First-principles data

C11H13ClN2O (space group P-1) (+0.5% uniaxial strain along [100]) was studied in HSE06+D3, where its calculated smallest direct gap equals 4.184 eV. Within DFT (LDA), PbSe (space group R3m) is found to have a calculated smallest direct gap of 1.475 eV. Experimentally, PbSe (rocksalt, Fm-3m) has a smallest direct gap of 0.29 eV (300 K). Within rVV10, C4H2N10O7 (space group Pc) (at 6 GPa) is found to have a calculated smallest direct gap of 2.053 eV. Ba2TlSbO6 (space group Fm-3m) (-4.5% biaxial strain in the (001) plane, other dimensions held) was studied in r2SCANh, where its calculated smallest direct gap equals 1.812 eV. Within r2SCAN0, AgAuAl2S4 (space group P222_1) (on the lattice of AgAuGa2S4) is found to have a calculated smallest direct gap of 3.287 eV. BaZrF6 (space group Fm-3m) (-2.25% biaxial strain in the (110) plane, other dimensions held) was studied in WC, where its calculated smallest direct gap equals 7.206 eV. Within DFT-HSE06, ZrPt2SSe5 (space group P3m1) is found to have a calculated smallest direct gap of 1.331 eV. Within DD-r2SCANH, Sr2GaNbO6 (space group I4/m) is found to have a calculated smallest direct gap of 5.768 eV. In the lab, Sr2GaNbO6 (I4/m) shows a band gap of 3.8 eV (powder, diffuse reflectance).